1. Mg2Pd5Pt in Pbam: r2SCAN average interband ε₂ between 800 and 2500 nm 35
2. HfZrCo2Zn in Imm2, No. 44: r2SCAN shear modulus G 53.5 GPa, modulus of elasticity in tension 143 GPa, negative ratio of transverse to axial strain 0.34, density 9.62 g/cm3, bulk modulus −V(∂P/∂V) 148 GPa, universal elastic anisotropy index 0.51
3. Mg3Zn7Al2 in R-3m, No. 166: r2SCAN ε2 at 3 eV excluding the intraband (Drude) term 13, ε2 at 5 eV excluding the intraband (Drude) term 1.9
4. C16H14N2O4Pb in C2/c, No. 15: r2SCAN+SOC valence-band spin splitting Δv 0.00 meV, valence-band spin-splitting strength αv 0.00 eV Å, conduction-electron spin splitting 0.00 meV, coefficient α of the linear-in-k spin splitting in the conduction band 0.00 eV Å
5. TiSn(PO4)2 in P21/m: r2SCAN electric field gradient Vzz at Ti 7.26 ×10²¹ V/m², asymmetry parameter η of the Ti EFG tensor 0.63, Ti quadrupolar coupling constant CQ (absolute value) 43.4 MHz, highest-frequency Ti NQR line 8.90 MHz, electric field gradient Vzz at Sn -22.4 ×10²¹ V/m², asymmetry parameter η of the Sn EFG tensor 0.19
6. CsErP4O12 in P21/c, No. 14: r2SCAN shifted to the HSE06 gap refractive index in the long-wavelength limit 1.63, electronic dielectric constant 2.67, n at 589 nm 1.65, long-wavelength birefringence 0.007, birefringence at a wavelength of 589 nm 0.007, Abbe number 80
7. Hf7S12 in P-1: r2SCAN E_form -1.8 eV/atom
8. TlScGeBr6 in P312: r2SCAN+rVV10 shifted to the HSE06 gap refractive index in the long-wavelength limit 2.11, electronic dielectric constant 4.46, n at 589 nm 2.22, long-wavelength birefringence 0.057, birefringence at a wavelength of 589 nm 0.084, Abbe number 13
9. Na3HBrCl in P21/m: r2SCAN+SOC valence-band spin splitting Δv 0.00 meV, valence-band spin-splitting strength αv 0.00 eV Å, conduction-electron spin splitting 0.00 meV, coefficient α of the linear-in-k spin splitting in the conduction band 0.00 eV Å
10. Zr5GaSb3 in P63/mcm, No. 193: r2SCAN avg. Bader vol. (Zr) 16.4 Å3, avg. Bader vol. (Ga) 20.5 Å3, avg. Bader vol. (Sb) 29.3 Å3
11. Li6SeBr2Cl2 in C2/m: r2SCAN mh* (∥ a) 2.2 mₑ, b-axis hole effective mass 5.7 mₑ
12. tetragonal LaC2: r2SCAN cell volume per atom 17 Å³/atom; vs measured: volume 16.95 Å³/atom (diffraction)
13. CsSH in I4/m, No. 87: r2SCAN+rVV10 in-plane (ab) hole effective mass 2.9 mₑ, hole effective mass along c 0.78 mₑ
14. TlMoH2Cl8 in P-1, No. 2: r2SCAN+U+rVV10 electric field gradient Vzz at H 2.03 ×10²¹ V/m², asymmetry parameter η of the H EFG tensor 0.02, H quadrupolar coupling constant CQ (absolute value) 0.140 MHz, highest-frequency H NQR line 0.106 MHz
15. KLiIBr in P3m1, No. 156: r2SCAN+SOC r2SCAN+SOC band gap 4.73 eV
16. saltonseaite (K3NaMnCl6): r2SCAN+U+rVV10 shifted to the HSE06 gap absorption threshold for vertical transitions at α = 1 μm⁻¹ 6.37 eV, calculated optical absorption onset relative to Eg 0.87 eV, absorption threshold for vertical transitions at α = 10 μm⁻¹ 6.80 eV, α_direct at λ = 589 nm 0.00 per μm, maximum theoretical PV efficiency for a 0.5-micrometer-thick absorber (direct absorption only) 0.0 %